Computed values

N12 predicts that LaPtSn₃ (space group I4mm, no. 107) has an average volume per atom of 25.0 A^3/atom.

DFT-PBEsol gives ε-Ti2N (space group P42/mnm) an average volume per atom of 12.0 A^3/atom. Measurements on Ti2N (P42/mnm) find a volume of 12.37 Å³/atom (diffraction).

DFT-PBEsol predicts that ordered Mg₂Ta₀.₅Nb₀.₅N₃ (space group Cm, no. 8) (at 5 GPa) has an average volume per atom of 11.8 A^3/atom.

PBEsol+U gives Y₂CuZnP₂O₂ (space group P4̄m2, no. 115) an average volume per atom of 15.2 A^3/atom.

BEEF-vdW gives ScZrGe (space group P4/nmm, no. 129) an average volume per atom of 21.1 A^3/atom.

PBEsol+D3(BJ) gives LaZn2InGe (space group Imm2) an average volume per atom of 19.7 A^3/atom.

PET-MAD-S 1.6 (machine-learned potential) gives CaSbO2Cl (space group P21/m) (+2% biaxial strain in the (001) plane) an average volume per atom of 19.7 A^3/atom.

MS0 predicts that LaNi₂P₂ (space group I4/mmm, no. 139) (at 5 GPa) has an average volume per atom of 14.6 A^3/atom. As measured, LaNi2P2 (I4/mmm) at ambient pressure has a volume of 15.47 Å³/atom (diffraction).